First-principles data

AgFeNiAl [F-43m] was studied in PBEsol, where its net moment equals 0.79 μB/atom.
Within PBEsol, GeSiN2O [P21] (+1.5% biaxial strain in the (010) plane) is found to have a lowest optical phonon at the zone centre (negative if imaginary) of 157.5 cm⁻¹, a mean electronic relative permittivity of 3.706 and a long-wavelength refractive index (mean over directions) of 1.925.
FePdB2 [Amm2] was studied in LDA, where its volume equals 8.8 Å³/atom.
Within SevenNet-l3i5 (machine-learned potential), Ti3Al5 [Pmmm] (+1% uniaxial strain along [100]) is found to have an energy relative to the unstrained cell of 0.377 meV/atom and a uniaxial stress, positive in tension of 0.773 GPa.
Within LDA, RuNiSi2 [P21] (+1.6% biaxial strain in the (100) plane, other dimensions held) is found to have a mean distance to the nearest neighbour of 2.371 Å, a shortest distance from Si to its first shell of neighbours of 2.360 Å and a longest distance from Si to its first shell of neighbours of 2.947 Å.
TiV2RuO6 [R3] was studied in MACE-MPA-0 (machine-learned potential), where its bulk modulus equals 216 GPa.
Experiment gives Pt (Fm-3m) a longitudinal speed of sound of 4075 m/s (fcc), a transverse speed of sound of 1.747 km/s (cubic, 0 K) and a Debye temperature of 240 K (compiled low-temperature limit). Within MEAM (force field), platinum is found to have a longitudinal speed of sound in a polycrystal of 4.185 km/s, a transverse speed of sound in a polycrystal of 1.753 km/s and an elastic Debye temperature of 239.2 K.
Ni6GaSn [P-6m2] (+2.4% biaxial strain in the (0001) plane) was studied in LDA, where its volume equals 11.7 Å³/atom.
A nanosheet of SnSb2Se2Te2 (+0.8% uniaxial strain along a shortest lattice vector) was studied in LDA (remark: doubtful), where its ionization energy equals 4.80 eV.
AgCo2 [P-3m1] (on the lattice of RhCo2) was studied in PW91, where its density of states within about 0.2 eV of the Fermi level equals 0.685 states/eV per atom, its mean Fermi velocity equals 4.139 10⁵ m/s, its spin polarisation near the Fermi level equals -55.18 % and its largest spin moment on one atom equals 1.696 μB.
Within PBE, Ge2ZrTiO6 [P4mm] is found to have a calculated smallest direct gap of 2.854 eV.
Within r2SCAN, ScInN2 [R-3m] is found to have a volume of 12.1 Å³/atom.
Within PBEsol, SrAl2TiO6 [P4/mmm] is found to have a hole mass (harmonic mean over directions) of 0.619 m_e.
Experimentally, SnTe (Fm-3m) has a Poisson's ratio of 0.267 (isotropic average of measured elastic constants), a longitudinal speed of sound of 3.23 km/s (298 K), a transverse speed of sound of 1838 m/s and a Debye temperature of 130 K (approximate). Within RPBE, rock-salt SnTe [Fm-3m] is found to have a Poisson's ratio (Hill average) of 0.213, a longitudinal speed of sound in a polycrystal of 3.426 km/s, a transverse speed of sound in a polycrystal of 2.070 km/s and an elastic Debye temperature of 210.1 K.
Within PET-MAD-S 1.6+D3(BJ) (machine-learned potential), In2Ga3YN6 [P3m1] (-0.75% biaxial strain in the (0001) plane) is found to have an energy relative to the unstrained cell of 1.342 meV/atom and a mean in-plane stress, positive in tension of -2.112 GPa.
Within MACE-MPA-0 (machine-learned potential), Mg4As2O9 [P-3] (P-3 order with 67% unlike pairs) is found to have an energy of formation of -2.14 eV/atom.